We ran DFT-LDA on the Mg-Ir-Pt-In compound Mg3Ir2PtIn3 (space group P-62m, No. 189) and found that its volume is 17.0 Å³/atom.
We ran DFT (PBEsol) on Sc2CuAuC (space group P4/mmm) (at 4 GPa) and found that its volume is 14.9 Å³/atom.
We ran PET-OMAD-S (machine-learned potential) on rock-salt PbSe (space group Fm-3m) (-2.4% uniaxial strain along [111]) and found that its volume is 28.3 Å³/atom. Experiment gives unstrained PbSe (Fm-3m) a volume of 28.71 Å³/atom (diffraction).
When Se4Sn3Te2 (space group P-3m1, No. 164) (under uniaxial strain of +1.6% in the [11-20] direction) is calculated with r2SCAN+D3(BJ), the volume is 28.4 Å³/atom.
We ran hybrid DFT (HSE06) on AlIn4N2Sb3 (space group R3m, No. 160) and found that its volume is 25.0 Å³/atom.
When HfNbRuCu (space group Pmmm) is calculated with r2SCAN+rVV10, the volume is 16.0 Å³/atom.
We ran DFT (PBEsol) on CrRu2In (space group R-3m) (remark: not the ground state) and found that its volume is 14.4 Å³/atom.
We ran AM05 on the Nb-Pt compound NbPt (space group P4/mmm, No. 123) and found that its volume is 15.9 Å³/atom.
When KScTi2O6 (space group Imm2) is calculated with hybrid DFT (HSE06), the volume is 11.0 Å³/atom.
We ran HSEsol on the gold tin antimonide AuSnSb (space group P3m1, No. 156) and found that its volume is 24.1 Å³/atom.
When the Zr-Au-Cd compound Zr3Au2Cd (space group P4/mmm, No. 123) is calculated with DFT-LDA, the volume is 18.9 Å³/atom.
We ran rev-vdW-DF2 on the barium germanide BaGe2 (space group P-3m1, No. 164) and found that its volume is 27.8 Å³/atom. Measurements on BaGe2 (I41/amd) find a volume of 27.93 Å³/atom (diffraction).
When Al2CuNiPt2Ti2 (space group P-4m2, No. 115) (at 5 GPa) is calculated with PET-OMat-S (machine-learned potential), the volume is 14.0 Å³/atom.
When the Nb-Co-Cu compound NbCo2Cu (space group Fm-3m, No. 225) (biaxially strained by -1.5% in the (001) plane) is calculated with mBEEF, the volume is 12.0 Å³/atom.
When the scandium gallium aluminum nitride ScGaAl2N4 (space group P-42m, No. 111) (biaxially strained by +0.5% in the (001) plane) is calculated with DFT (PBEsol), the volume is 11.7 Å³/atom.
When SSe5Sn3 (space group P3m1, No. 156) is calculated with r2SCAN+D3(BJ), the volume is 25.7 Å³/atom.